Formula & Space group & System & Functional & Remark & Result & experiment \\
\hline
Be4CuO5 & Imma & - & HSE06 & the magnetic order is undecided & magnetic moment 0.00 μB per atom & - \\
SrC2 & C2/m & - & r²SCAN+rVV10 & - & formation energy -0.14 eV per atom & SrC2 (I4/mmm): formation enthalpy -18 kcal/mol (298 K) \\
NaNi4O8 & C2/m & (001) surface & r2SCAN & may be polar & surface energy 0.49 J/m² & - \\
InNi4Pd8Sc3 & I4/mmm & - & r2SCAN & - & largest atomic moment 0.48 μB; magnetisation 0.09 T; size of the spin polarisation at Fermi level 67 %; lead of parallel spins over the best other order 17 meV per magnetic atom & - \\
ordered Hg0.5Zn0.5S & Pna21 & - & r²SCAN+rVV10 & - & volume 22.2 Å³ per atom & - \\
Fe3P2W & Pmn21 & - & r2SCAN & - & magnetisation μ0M in r2SCAN 0.00 T & - \\
CoCuFeN4NiSr2 & P-1 & - & r2SCAN & - & formation energy -0.32 eV per atom & - \\
C2O6Ta & P-1 & - & r²SCAN+rVV10 & - & formation energy -1.91 eV per atom & - \\
CuO2Ti & P-1 & - & r²SCAN+U & the magnetic order is undecided & magnetic moment 0.06 μB per atom & - \\
δ-Gd2O7Si2 & Pnma & - & r2SCAN & - & volume 13.2 Å³ per atom & Gd2O7Si2 (P-1): volume 12.29 Å³/atom (diffraction) \\
MgAl2SiO6 & Pbca & - & r2SCAN & - & formation energy -3.15 eV per atom & - \\
CrPt2Rh & P4/mmm & (101) surface & r2SCAN & - & surface energy 2.38 J/m² & - \\
YNiTiS5 & C2/m & - & r²SCAN+rVV10 & - & formation energy -1.40 eV per atom & - \\
FeO3Tc & Cc & - & r²SCAN+U & - & shear modulus 75 GPa; Young's modulus 202 GPa & - \\
Mo2O5Sr & P3m1 & - & r2SCAN & - & largest atomic moment 0.92 μB; magnetisation 0.00 T; size of the spin polarisation at Fermi level 0.00 %; lead of parallel spins over the best other order -58 meV per magnetic atom & - \\
K3Nb4O24Sr5V4 & C2 & (001) surface & r2SCAN & may be polar & surface energy 1.04 J/m² & - \\
FeZrO4 & P2/c & - & r²SCAN+U & - & volume 10.5 Å³ per atom & - \\
HgLi4S3 & Amm2 & - & HSEsol & - & volume 18.2 Å³ per atom & - \\
FeI3 & Fd-3m & - & r²SCAN+U+rVV10 & - & density 3.84 g/cm³; energy above competing phases 222 meV/atom & - \\
La2MnO6Sr & Cmcm & - & r²SCAN+U & - & magnetic moment 0.00 μB per atom & - \\
LaGeNbSe5 & P4/nmm & - & r²SCAN+rVV10 & - & density 5.60 g/cm³; energy above competing phases 369 meV/atom; cohesive energy 4.42 eV/atom; states at Fermi level 0.49 per eV per atom & - \\
NiO6Si2 & P42/mnm & - & r2SCAN & - & bulk modulus 289 GPa & - \\
Ta3Te & Cmcm & (100) surface & r2SCAN & - & surface energy 0.03 J/m² & - \\
BiCl5Sn & P21/c & - & r²SCAN+rVV10 & - & theoretical least direct gap 2.87 eV & - \\